Calculated properties

6H-SiC(11-20); DFT (r2SCAN); specific surface energy: 3.09 J/m^2; vs experiment: SiC (phase not stated): mean surface energy = 2.8 J/m² (ceramic)
hexagonal CsNbW2Se6 [P-62m, no. 189], temperature: 600, bands: hse06, carriers: electrons, doping: 19; r²SCAN's bands fitted to HSE06's (with spin-orbit coupling); band-gap energy of the bands employed, from HSE06 with spin-orbit coupling (SOC): 1.34 eV
BiMg30O32 [P4/mmm]; DFT (r2SCAN); cell volume per atom: 9.7 Å3/atom
tetragonal BaPd2O3 [I4_1/amd, no. 141], temperature: 900, bands: hse06, carriers: electrons, doping: 19; strained cells' levels (r²SCAN, without spin-orbit coupling); deformation potential constant E1 for electrons: 3.3 eV
orthorhombic Bi2O2ICl [Pmma, no. 51]; r²SCAN+rVV10; calculated E_gap: 2.29 eV; vs experiment: Bi2O2ICl (alloy, P4/nmm): band gap = 1.86 eV (optical absorption edge)
chalcopyrite CuBSe2 [I-42d]; hybrid DFT (HSE06); electronic part of the relative permittivity (εel): 7.71; min. optical phonon freq. (Γ point): 75 1/cm; highest optical phonon frequency for q → 0 including the nonanalytic term: 626 1/cm
Al2Ti3O9 [C2/c]; DFT (r2SCAN); ΔHf: -3.29 eV per atom
orthorhombic Cu3InO6 [Cmmm, no. 65]; Boltzmann equation in the hybrid HSE06 (remark: without scattering by spins, k-mesh untested); HSE06 anisotropy ratio (max/min) of the lattice thermal conductivity at 300 K: 1.2; smallest eigenvalue of the HSE06 κl tensor at 300 K: 11.49 W m-1 K-1; average lattice thermal conductivity at 300 K from the Boltzmann transport equation (HSE06): 12.91 W m-1 K-1
tetragonal RhBe8 [I4/mmm, no. 139]; a learned potential, on a structure that the potential relaxed and DFT didn't; MLIP-relaxed volume (no DFT relaxation): 8.63 Å3/atom; formation energy from a machine-learning potential on its own relaxed structure without DFT relaxation: -0.142 eV per atom; ML-potential decomposition energy (negative if stable, structure relaxed by the potential and not by DFT): 108 meV/atom
triclinic NaW2SbO8 [P1, no. 1]; r²SCAN+rVV10; pressure coefficient of the mean refractive index: 36.31 10⁻³ per GPa; largest longitudinal-mode acousto-optic figure of merit: 94.97 10⁻¹⁵ s³/kg; highest value of the Brillouin figure n⁷p²/(ρv): 1485 10⁻⁹ m² s/kg
orthorhombic Ba3Pt4As4(013) [Immm, no. 71]; DFT (r2SCAN); work function: 2.65 eV
CaLaPt [P4/mmm]; the Boltzmann equation for a metal (on r²SCAN's electron-phonon coupling, with PBEsol's spin-orbit correction); electron mean free path λ (300 K): 8.7 nm; intrinsic (phonon-limited) resistivity ρ at 300 K: 28.02 μΩ·cm; ρ(300 K) for 8 nm × 8 nm wire (r2SCAN, SOC-corrected where applicable): 36.3 μΩ·cm; Drude momentum relaxation time of electrons at 300 K in r2SCAN, with any spin-orbit coupling correction included: 13.8 fs; ρ_max/ρ_min over directions (r2SCAN, SOC-corrected where applicable): 2.89; r2SCAN electron-phonon resistivity at 300 K in the lowest-resistivity direction, including any SOC correction: 21.91 μΩ·cm